Computed values

We ran GGA-PBE on the Pb$_{In}$ defect (site 1 of 2) in In$_{2}$GaAlN$_{4}$ (I-4, No. 82) (1 of 8 replaced) and found that its unit-cell parameter a is 4.804 Å, its unit-cell edge length c is 9.410 Å, its average of the 4 shortest interatomic distances from the doping site is 2.285 Å and its change in cell volume per atom is 1.577 %.
We ran GGA-PBEsol on the (11-20) TaNbC surface (P3m1, No. 156) (slab thickness = 4.7 Å) and found that its D(E) averaged from about 0.2 eV below to about 0.2 eV above E$_{F}$ is 0.809 states/eV per atom.
When the (110) NiAg$_{3}$ surface (P4/mmm, No. 123) (slab thickness = 6.0 Å) is calculated with SevenNet-l3i5 (machine-learned potential), the surface energy is 0.92 J/m².
Experiment gives the (110) surface of InP (F-43m) an ionisation energy of 5.85 eV ((110) face, photoemission). We ran GGA-PBE on the (110) cubic InP surface (F-43m, No. 216) (slab thickness = 8.3 Å) and found that its VBM depth below vacuum is 5.24 eV.
We ran GGA-PBEsol on HgZnS2 (P3m1) and found that its K$_{0}$ is 66 GPa.
We ran TPSS on W substituting for Re in Re2RuB2 (P4/mbm) (12.5% W) and found that its D(E) averaged from about 0.4 eV below to about 0.4 eV above E$_{F}$ is 0.559 states/eV per atom.
As measured, bulk HfO2 (phase not stated) has a band gap of 5.8 eV (approximate). When the (100) HfO$_{2}$ surface (P4$_{2}$/nmc, No. 137) (slab thickness = 5.3 Å) is calculated with vdW-DF-cx, the calculated band gap is 2.66 eV.
As measured, HgTe (F-43m) has a volume of 33.50 Å³/atom (diffraction). We ran PET-OMAD-S (machine-learned potential) on cinnabar HgTe and found that its cell volume per atom is 29.9 Å³/atom.